Computed values

rhombohedral bismuth iron oxide
functional: DFT-PBE
largest spin moment on one atom: 3.747 μB
experimental value: ordered moment = 3.8 μB (for Fe, approximate)

boron nitride (BN) [F4̄3m], +1% (001) biaxial strain
functional: DFT (r2SCAN)
energy relative to the unstrained cell: 3.130 meV/atom
mean in-plane stress, positive in tension: 8.880 GPa

W₂Mo₂Se₇Te [Cm], +0.75% (100) biaxial strain
functional: r2SCAN+rVV10
energy relative to the unstrained cell: 1.592 meV/atom
mean in-plane stress, positive in tension: 1.593 GPa

MgLu₂TiO₆ [P4/mmm]
functional: SevenNet-l3i5 (machine-learned potential)
formation energy: -2.88 eV per atom

Al4PAsSb2 [Pm]
functional: PBEsol+D3(BJ)
remark: doubtful: it includes the strain energy of another functional's geometry
formation energy: -0.19 eV per atom

Ag₂TaNbO₆ [R3]
functional: HSE06@PBE
computed band gap: 3.64 eV

hcp zinc metal [P6₃/mmc]
functional: PET-OMAD-S (machine-learned potential)
volume: 14.0 Å³ per atom
experimental value: volume = 15.21 Å³/atom (diffraction)

Au2GeS3 [Cc]
functional: SCAN
volume: 22.6 Å³ per atom

MgZn2S2Se [Imm2]
functional: GLLB-SC
electron effective mass: 0.22 electron masses

Ge₂Bi₂Te₅ [Cm], +2% (010) biaxial strain
functional: DFT-PBEsol
hole mass (harmonic mean over directions): 0.308 m_e
energy relative to the unstrained cell: 5.346 meV/atom
mean in-plane stress, positive in tension: 1.333 GPa

MoAg [Cmmm]
functional: PET-OMAD-S (machine-learned potential)
volume: 15.7 Å³ per atom

W2VSi6 [C2/m]
functional: PET-OMat-S (machine-learned potential)
volume: 13.4 Å³ per atom

ordered Hf₀.₅Ti₀.₅O₂ [I4̄m2]
functional: HSEsol
computed band gap: 3.76 eV
experimental value: Hf0.5Ti0.5O2 (orthorhombic, Pbcn): optical gap = 3.42 eV (film, annealed, indirect allowed transition, XPS Hf:Ti 0.38:0.62, optical absorption)

Bi5SbSeTe8, sheet, +0.75% uniaxial strain along a shortest lattice vector
functional: DFT-PBEsol
lattice constant a: 4.330 Å
lattice constant b: 22.34 Å
mean distance to the nearest neighbour: 3.040 Å
height between the outermost atoms: 7.456 Å
shortest distance from Sb to its first shell of neighbours: 2.949 Å
longest distance from Sb to its first shell of neighbours: 3.152 Å

trigonal Te [P3121], -0.8% biaxial strain in the (0001) plane
functional: r2SCAN+D3(BJ)
lowest optical phonon at the zone centre (negative if imaginary): 89.13 cm⁻¹

hcp strontium [P6₃/mmc]
functional: DFT (LDA)
remark: without LO-TO splitting
highest zone-center phonon: 112 cm⁻¹